Computed values

Formula; Space group; Case; Functional; Remark; Result; experiment
orthorhombic TaV2; Cmmm, No. 65; under uniaxial strain of +0.8% in the [100] direction; PET-OMat-S (machine-learned potential); -; volume 15.2 Å³/atom; unstrained TaV2 (Fd-3m): volume 15.29 Å³/atom (diffraction)
tetragonal TiCo2Ge; P4/mmm, No. 123; -; r2SCAN+rVV10; doubtful: it includes the strain energy of another functional's geometry; relative energy E_rel (reference: Fm-3m ordering) 323.4 meV per atom; -
LaTiNi2Ge2; P-3m1; -; BEEF-vdW; -; volume 17.7 Å³/atom; -
trigonal Cd3Se2Te; P31m, No. 157; -; N12; -; E_form -0.47 eV/atom; -
trigonal NbWCo10; P312, No. 149; at 4.5 GPa; r2SCAN; -; "average DOS within approximately ±0.4 eV of the Fermi level 0.999 states/eV per atom; degree of spin polarisation around EF -55.70 %; highest spin moment of any atom 1.604 μ_B"; -
orthorhombic Cr2TaMoC4; Pmm2, No. 25; under uniaxial strain of -0.75% in the [010] direction; MS2; -; average DOS within approximately ±0.2 eV of the Fermi level 0.479 states/eV per atom; -
monoclinic In5GaNAs5; Cm, No. 8; at 4 GPa; PBEsol; -; volume 23.4 Å³/atom; -
cubic EuPd3B; Pm-3m, No. 221; -; HISS; -; total magnetic moment per atom 1.50 Bohr magnetons per atom; -
tetragonal SmAsSe; P4/nmm, No. 129; -2.4% biaxial strain parallel to (001); PBEsol; -; volume 21.8 Å³/atom; -
LaLuTa2N4O2; Fmm2; -; PBEsol; -; theoretical Eg (direct) 1.339 eV; -
tetragonal Mg2GdAg; I4/mmm, No. 139; -; LDA+U; -; total magnetic moment per atom 0.00 Bohr magnetons per atom; -
tetragonal Sc2FeAl4Ga2; I4/mmm, No. 139; same cell size and shape as Sc2FeAl4Si2; r2SCAN; -; "average DOS within approximately ±0.2 eV of the Fermi level 0.454 states/eV per atom; Hill-averaged shear modulus GH 59.57 GPa; E_Hill 151.6 GPa; elastic constant C11 194.5 GPa; elastic constant C12 66.44 GPa; elastic constant C13 65.15 GPa"; -
tetragonal Rb2SI4; I4/mmm, No. 139; -; HSE06; -; theoretical E_gap 2.55 eV; -
rhombohedral Fe2Co2Si; R-3m, No. 166; -; LDA; -; E_form -0.32 eV/atom; -
monoclinic ordered Al3Te3.5Se0.5; Pm, No. 6; at 2 GPa; r2SCAN+D3(BJ); -; "longest Al–X distance (X = first-shell neighbor) 3.136 Å; ΔV/V0 -5.849 %"; -
NaIrS2; P-3m1; -; HISS; -; bulk modulus B 85 GPa; -
orthorhombic CdSn3Zn2O6; Cmm2, No. 35; -; r2SCAN+D3(BJ); -; E_form -1.22 eV/atom; -
tetragonal Y2Co5Sb2; P4/mmm, No. 123; -; PBEsol; -; lowest optical-branch frequency at the BZ center (negative for an imaginary mode) 29.26 cm-1; -
rock-salt HfN; Fm-3m; -; HSE06; -; "average DOS within approximately ±0.2 eV of the Fermi level 0.265 states/eV per atom; mean Fermi velocity ⟨vF⟩ 12.40 10⁵ m/s; Hill-averaged shear modulus GH 169.0 GPa; E_Hill 423.8 GPa; elastic constant C11 618.8 GPa; elastic constant C12 121.2 GPa"; shear modulus 174 GPa (rock salt), Young's modulus 420 GPa (ceramic, 298 K, 5% porosity), C11 679 GPa (rock salt), C12 119 GPa (rock salt)
Mg3La4Ge; P4/mmm; +1.5% biaxial strain in the (110) plane; MS-B86bl; -; average DOS within approximately ±0.2 eV of the Fermi level 0.971 states/eV per atom; -
tetragonal rubidium calcium trichloride; P4/mbm, No. 127; -; vdW-DF-cx; -; electron band mass 0.43 mₑ; -
tetragonal Sr3Tl; P4/mmm, No. 123; -; PET-OMat-S (machine-learned potential); -; "elastic constant C44 10.57 GPa; ν_VRH 0.237; longitudinal sound speed in the polycrystalline material 2.563 km s⁻¹; polycrystalline shear wave velocity 1.506 km s⁻¹; elastic-constant Debye temperature TD 139.9 K"; -
Ti4AlPbC2; P-6m2; -; PET-OMat-S (machine-learned potential); -; bulk modulus B 127 GPa; -
tetragonal NiPd2Fe; P4/mmm, No. 123; +2% biaxial strain parallel to (001); LDA; -; M_orb for the most magnetic atomic species 0.099 μ_B; -
tetragonal Y5AgSe8; I-4, No. 82; -; r2SCAN; -; "photon energy at which the absorption coefficient reaches 10 μm⁻¹ 2.570 eV; reflectance at 589 nm 31.22 %; RI at 589 nm 3.531; extinction coefficient k at 589 nm 0.058; RI at 193 nm 1.876; extinction coefficient k at 193 nm 1.928"; -
orthorhombic Nb2Mn3Al; Cmmm, No. 65; -; r2SCAN; -; "average DOS within approximately ±0.2 eV of the Fermi level 0.790 states/eV per atom; degree of spin polarisation around EF -14.76 %; highest spin moment of any atom 3.057 μ_B"; -
Mn2Rh3As; P-3m1; -; PBEsol; -; total magnetic moment per atom 1.58 Bohr magnetons per atom; -
alpha-lead(IV) oxide; -; under uniaxial strain of -1.6% in the [100] direction; HSE12; -; theoretical Eg (direct) 0.461 eV; -
monoclinic Hf2V2C3; C2/m, No. 12; -; vdW-DF3-opt1; -; average DOS within approximately ±0.2 eV of the Fermi level 0.415 states/eV per atom; -
W5RuNi2; P-4m2; -; PET-OMat-S (machine-learned potential); -; E_form 0.11 eV/atom; -
trigonal Ca2MnI6; P-31m, No. 162; at 1 GPa; DSH; -; highest spin moment of any atom 4.678 μ_B; -
tetragonal bismuth oxytelluride; I4/mmm, No. 139; +1.6% biaxial strain parallel to (100); PBEsol; -; volume 20.2 Å³/atom; -